Simulation summary

Q: What does DFT (r2SCAN) give for CaIr2Zn2B (space group P4/mmm)?
A: The Ca 3d partial density of states at the Fermi level per eV per Ca atom is 0.46, the Ir 5d partial density of states at the Fermi level per eV per Ir atom is 0.23, the Zn 3d partial density of states at the Fermi level per eV per Zn atom is 0.008 and the B 2p partial density of states at the Fermi level per eV per B atom is 0.19.

Task: estimate the DFT (r2SCAN) result for Mn$_{2}$FePt$_{9}$ (space group P4/mmm, #123).
Answer: stiffness coefficient c$_{11}$ 323 GPa, stiffness coefficient c$_{12}$ 194 GPa, stiffness coefficient c$_{13}$ 190 GPa, stiffness coefficient c$_{33}$ 322 GPa, stiffness coefficient c$_{44}$ 117 GPa and stiffness coefficient c$_{66}$ 118 GPa

Q: What does DFT (r2SCAN) give for BaO (space group P6$_{3}$/mmc, #194)?
A: The conduction-band effective mass is 0.64 m₀.
Measurements on BaO (phase not stated) find an electron mass of 0.59 m_e (600 K, Hall mobility).

Q: What does DFT (r2SCAN) give for Zr$_{3}$Rh (space group Cmcm, #63)?
A: The bulk modulus is 110 GPa.

Task: estimate the r2SCAN+rVV10 result for C$_{14}$H$_{8}$CuN$_{6}$O$_{2}$ (space group P$\bar{1}$, #2).
Answer: mean atomic volume 10 Å³ per atom
Experimentally, C14H8CuN6O2 (P-1) has a volume of 10.46 Å³/atom (100 K, diffraction).

Task: estimate the r2SCAN+rVV10 result for FrCoAmS$_{3}$ (space group Cmcm, #63).
Answer: Co-site μ$_{spin}$ magnitude (incl. SOC) 2.26 Bohr magnetons, Am-site μ$_{spin}$ magnitude (incl. SOC) 5.52 Bohr magnetons and S-site μ$_{spin}$ magnitude (incl. SOC) 0.15 Bohr magnetons

Q: What does DFT (r2SCAN) give for Sc$_{2}$FeRuRh$_{4}$B$_{2}$ (space group P4/mbm, #127)?
A: The local magnetic moment on Sc is -0.07 Bohr magnetons, the local magnetic moment on Fe is 3.44 Bohr magnetons, the local magnetic moment on Ru is 0.04 Bohr magnetons and the local magnetic moment on Rh is 0.31 Bohr magnetons.

Task: estimate the r2SCAN+U result for CoMn2SiO4 (space group Cm).
Answer: EFG V$_{zz}$ (Co) 7.61 ×10²¹ V/m², EFG asymmetry parameter η at the Co site 0.08, unsigned quadrupole coupling constant (QCC) of Co 77.3 MHz, highest zero-field quadrupole resonance frequency of the Co nuclei 16.6 MHz, EFG V$_{zz}$ (Mn) -3.47 ×10²¹ V/m² and EFG asymmetry parameter η at the Mn site 0.43